Computed values

In experiments on MnSi (P213), the formation enthalpy is -14.48 kcal/mol (298 K). Within DFT (r2SCAN), B20 MnSi (remark: doubtful: it includes the strain energy of another functional's geometry) is found to have a formation energy of -0.32 eV/atom. In experiments on Ti5Si3 (P63/mcm), the volume is 15.57 Å³/atom (diffraction). Within DFT-PBE, Ti5Si3 [I4/mcm, #140] is found to have a cell volume per atom of 15.5 A^3/atom. hexagonal CdS was studied in DFT (LDA), where its lowest q = 0 optical phonon frequency ν_opt (minus sign if imaginary) equals 41.78 cm⁻¹. Experiment gives FeB (Pnma) a = 5.51, b = 2.95, c = 4.06 Å (powder, room-temperature XRD, on the paper's own axes). Experiment gives unstrained FeB (Pnma) a density of 6.75 g/cm³. Within DFT-PBE, B27 FeB (under biaxial strain of -1% in the (001) plane) is found to have a lattice parameter along the a axis of 5.389 Å, a b-axis length of 2.918 Å, a unit cell dimension c of 4.037 Å, a ρ of 6.974 g/cm^3, a nearest-neighbor distance averaged over all atoms of 1.957 Å and a shortest B–neighbor distance in the first coordination shell of 1.784 Å. Within revTPSS, Al2Cu3 [R-3m, #166] (same cell size and shape as Co2Cu3) is found to have a density of states within about 0.2 eV of the Fermi energy of 0.273 states/eV per atom. Sn5Ge3Si4 [P3m1, #156] (-3% uniaxial deformation along [1-100]) was studied in GFN1-xTB (tight binding), where its strain energy equals 4.294 meV atom⁻¹ and its uniaxial tensile stress (negative in compression) equals -1.597 GPa. Nb4NiSi [P4/mcc] was studied in DFT-PBE, where its formation energy equals -0.37 eV/atom. Within DFT-PBEsol, Ca3PCl3 perovskite (remark: without LO-TO splitting) is found to have a maximum zone-center phonon frequency (no LO-TO splitting) of 277 cm⁻¹.